DFT (PBE) gives LiPd2Cu(110) surface (#225) (slab thickness = 4.2 Å) a mean distance to the closest neighbouring atom of 2.586 Å, an extent of the slab's atomic coordinates along the surface normal of 2.774 Å and a shortest interatomic contact of 2.560 Å.
DFT (PBEsol) gives monoclinic GaAlO3 (C2/m) a shortest interatomic contact of 1.766 Å.
DFT (PBEsol) gives CoPt2Ni (#47) a B_0 of 254 GPa.
DFT (PBE) predicts that La3Ga (Pm-3m) has a cell volume per atom of 30.4 Å^3/atom.
SCAN gives Hf4ZrNbN6 (#156) a DOS within ~0.4 eV of E_F of 0.308 states/eV per atom.
PET-MAD-S 1.6 (machine-learned potential) gives InAlN2 (#156) a ΔH_f of -0.77 eV per atom.
PBE+D3(BJ) gives the neutral Mo vacancy (V_Mo) (next to 6 Te and 2 W) in W2Mo2SeTe7 (#6) (24 atoms/cell) a DOS within ~0.4 eV of E_F of 0.451 states/eV per atom.
MS2 gives Ni3Si (#123) (biaxially strained by +2% in the (001) plane) a DOS within ~0.4 eV of E_F of 0.556 states/eV per atom.
DFT-LDA gives Fe3Ge(0001) surface (#194) (slab thickness = 8.1 Å) an E_surf of 2.05 J/m².
DFT (PBEsol) predicts that HfTiGe2O8 (Immm) has a calculated band-gap energy of 1.46 eV.
DFT-LDA gives Mo(110) surface (slab thickness = 4.4 Å) a DOS within ~0.2 eV of E_F of 1.052 states/eV per atom.
PBE+D3(BJ) predicts that a sheet of ScNbS4 (#10) (2 ML) has a DOS within ~0.2 eV of E_F of 0.107 states/eV per atom.
optB86b-vdW gives a sheet of GeSb2Se2Te2 (#160) (1L) a ΔH_f of -0.12 eV per atom.
DFT (PBEsol) predicts that neutral Cu in an interstitial position (Cu_i) in Pb2ScNbO6 (#38) (30-atom supercell, referenced to the pure elements) has a defect formation enthalpy ΔH_f of 2.85 eV.
As measured, bulk YTaO4 (P2/c) has a band gap of 5.1 eV (powder, absorption edge and luminescence excitation). HSE06@PBE gives M'-YTaO4(010) surface (slab thickness = 16.3 Å) a calculated band-gap energy of 6.03 eV.
DFT (PBEsol) predicts that a Ga-on-Al substitution (Ga_Al) in RbKAl2F8 (#65) (1 out of 4) has a calculated largest gap near E_F of 6.432 eV and a calculated energy gap between occupied and unoccupied states of 6.432 eV.
DFT (PBE) gives a neutral Sr interstitial (Sr_i) in Ba3SrS4 (#221) (32 atoms/cell) (remark: doubtful: the moment doesn't fit the electron count, so bands are partly filled on this k-mesh) a calculated largest gap near E_F of 2.201 eV and a calculated energy gap between occupied and unoccupied states of 0.000 eV.
DFT (PBEsol) gives Fe2CoPd (#123) a B_0 of 203 GPa.
WC predicts that Li4PH(001) surface (#88) (slab thickness = 15.1 Å) has a calculated minimum direct band gap of 1.488 eV.
r2SCAN meta-GGA predicts that an O-on-C substitution (O_C) in α-Ta2C (#164) (1 out of 9) has a unit cell dimension a of 3.112 Å, a unit-cell edge length c of 4.936 Å, an average distance from the impurity site to the 6 nearest atoms of 2.242 Å and a per-atom volume change ΔV/V_0 of -0.288 %.
DFT-LDA gives a Ga-on-Si substitution (Ga_Si) (site 1 of 2) in CoPtGeSi (#6) (dopant: Ga, 25%) a DOS within ~0.4 eV of E_F of 0.389 states/eV per atom.
DFT (PBEsol) gives zircon-type YVO4(110) surface (slab thickness = 5.0 Å) an E_surf of 0.78 J/m².
As measured, GaTe0.5Se0.5 (alloy, monoclinic, C2/m) has a band gap of 1.8 eV (nanostructure, photoluminescence). PBE+D3 predicts that a sheet of Ga2TeSe (#156) (1L) has a calculated band-gap energy of 1.24 eV.
r2SCAN meta-GGA gives MgSiN2(11-20) surface (#160) (slab thickness = 9.2 Å) an E_vac − E_CBM of 2.88 eV.
DFT (PBE) gives a C-on-N substitution (C_N) (site 4 of 4) in TaMoN2 (#156) (dopant: C, 25%) a DOS within ~0.4 eV of E_F of 0.349 states/eV per atom.
DFT (PBE) gives MoAl12 (Im-3) a DOS within ~0.4 eV of E_F of 0.327 states/eV per atom.
DFT (PBE) predicts that WC-type MoN(11-20) surface (#187) (slab thickness = 5.7 Å) has a DOS within ~0.2 eV of E_F of 0.480 states/eV per atom.
r²SCAN+rVV10 gives an In-on-Mn substitution (In_Mn) (site 3 of 3) in Cd2Mn3Te5 (#8) (1 out of 9) (remark: not the ground state; doubtful: the moment doesn't fit the electron count, so bands are partly filled on this k-mesh) a total magnetic moment per cell of 39.22 μB and a maximum atom-resolved spin moment of 4.447 μB.
DFT (PBEsol) gives the neutral Te vacancy (V_Te) in a sheet of Sb2SeTe2 (35 atoms/cell) a thickness t measured between outermost atomic centres of 6.995 Å, a mean radial shift ⟨Δr⟩ of the defect's first neighbours (negative if inward) of -0.123 Å and a maximum change in position of a host atom of 0.165 Å.
DFT (PBEsol) predicts that a neutral N interstitial in Ta4ZnSiC2 (P-6m2) (32-atom cell) has a maximum change in position of a host atom of 0.149 Å.
DFT-LDA predicts that Na2SrGeS4 (#121) has a ΔH_f of -1.26 eV per atom.
DFT (PBE) predicts that CoPdSi2(100) surface (#4) (slab thickness = 9.3 Å) has a DOS within ~0.2 eV of E_F of 0.455 states/eV per atom.